First-principles data

Compound  Space group  Case  Method  Computed bandgap [eV]  experimental value
Cd3SnSeTe3  P4/mmm  -  HSEsol  0.00  -
orthorhombic Au2 Ba2 Ge4 Sb1 Sn1  No. 38  -  HSE06  0.00  -
Bi4SeS3Te2  Pm  -  HSE06+D3(BJ)  1.45  -
monoclinic scandium(III) sulfide  No. 12  -0.75% uniaxial strain along [010]  r2SCAN  1.43  Sc2S3 (Fddd): optical gap 2.53 eV (at an unstated temperature, by diffuse reflectance, on a powder)
orthorhombic Sb4 Se3  No. 62  at 2 GPa  N12-SX  1.29  -
trigonal scandium indium aluminum nitride ScInAlN$_{3}$  No. 156  -1% biaxial strain in the (0001) plane  RS-DDH  2.65  -
trigonal Ag2 La2 Si1 Zn1  No. 156  -  BEEF-vdW  0.00  -
Sc2In3N5  Imm2  -  DD-r²SCANH  2.20  -
monoclinic Cd2 Hg1 Se2 Te1  No. 8  -  HSE06  0.41  -
Cu3TaS3Te  R3m  -  HSE06  2.43  -
Hf2Ni2GaSb  I-42d  -  HSE06  0.56  -
monoclinic Al1 Ca1 Ga1 S2 Se2  No. 4  +0.8% biaxial strain in the (010) plane  Hartree-Fock  8.76  -
AgZn3InS5  P1  at 4 GPa  HSE06  2.61  -
Z-phase TaCrN  No. 129  -  OFR2  0.00  -
orthorhombic strontium calcium hafnium oxide SrCaHf$_{2}$O$_{6}$  No. 26  -  r2SCAN  4.91  -
trigonal niobium palladium phosphide NbPd$_{2}$P$_{2}$  No. 164  -  HSE06  0.00  -
rhombohedral manganese lead oxide MnPbO$_{3}$  No. 148  -  DD-RSH-CAM  3.04  -
monoclinic As2 Br1 Cl1 Sr4  No. 10  +2% biaxial strain in the (100) plane  r2SCAN  1.78  -
trigonal As1 In4 N3  No. 156  -  HSEsol+SOC  0.00  -
r-boron nitride  -  +0.75% biaxial strain in the (0001) plane  DD-RSH-CAM  6.39  unstrained BN (3-layer polytype, R3m): optical gap 5.95 eV (8 K, micro-photoluminescence)
monoclinic Cu2 S1 Se3 Sn1 Zn1  No. 8  -  HSE06  0.80  Cu2ZnSn(S0.25Se0.75)4 (alloy, kesterite, I-4): optical gap 1.1 eV (film, solar cell absorber, S/(S+Se) ratio by EDS, external quantum efficiency)
rock-salt titanium nitride  -  -2.4% biaxial strain in the (111) plane  HSE06  0.00  unstrained TiN (rock-salt (B1), Fm-3m): band gap 0 eV (a metal, no gap)
rhombohedral Ge1 Mg1 Se3  No. 148  -  HSE06  0.57  -
AlBN2  Pmc21  -3.6% biaxial strain in the (100) plane  optPBE-vdW  4.48  -